alforsite (barium chlorophosphate) was studied in an estimate of Ce³⁺'s light (r²SCAN+U ΔSCF and a learned potential's force constants, scaled to measurement), where its predicted energy of the 5d–4f luminescence of Ce³⁺ equals 3.49 eV.
Ba2Zr2Si3O12 (P213) was studied in an estimate of Ce³⁺'s light (r²SCAN+U ΔSCF and a learned potential's force constants, scaled to measurement) (remark: in a strongly distorted host), where its predicted energy of the 5d–4f luminescence of Ce³⁺ equals 3.74 eV.
rock-salt CaS (Fm-3m) was studied in an estimate of Ce³⁺'s light (r²SCAN+U ΔSCF and a learned potential's force constants, scaled to measurement), where its predicted energy of the 5d–4f luminescence of Ce³⁺ equals 2.36 eV.
Within an estimate of Ce³⁺'s light (PBEsol ΔSCF and a learned potential's force constants, scaled to measurement), X1-lanthanum oxyorthosilicate is found to have a predicted energy of the 5d–4f luminescence of Ce³⁺ of 3.42 eV.
Within an estimate of Ce³⁺'s light (r²SCAN+U ΔSCF and a learned potential's force constants, scaled to measurement), BaTa2O6 (barium metatantalate) (P-31m, trigonal) is found to have a predicted energy of the 5d–4f luminescence of Ce³⁺ of 3.99 eV.
Within an estimate of Ce³⁺'s light (PBEsol ΔSCF and a learned potential's force constants, scaled to measurement), BaSiO3 (P212121) is found to have a predicted energy of the 5d–4f luminescence of Ce³⁺ of 3.39 eV.
Ba2SiS4 (P21/m) was studied in an estimate of Ce³⁺'s light (PBEsol ΔSCF and a learned potential's force constants, scaled to measurement), where its predicted energy of the 5d–4f luminescence of Ce³⁺ equals 3.02 eV.
Within an estimate of Ce³⁺'s light (r²SCAN+U ΔSCF and a learned potential's force constants, scaled to measurement), Ba(N3)Cl (P21/m) is found to have a predicted energy of the 5d–4f luminescence of Ce³⁺ of 3.79 eV.
Within an estimate of Ce³⁺'s light (r²SCAN+U ΔSCF and a learned potential's force constants, scaled to measurement), Rb2LiYI6 (Fm-3m, cubic) is found to have a predicted energy of the 5d–4f luminescence of Ce³⁺ of 3.08 eV.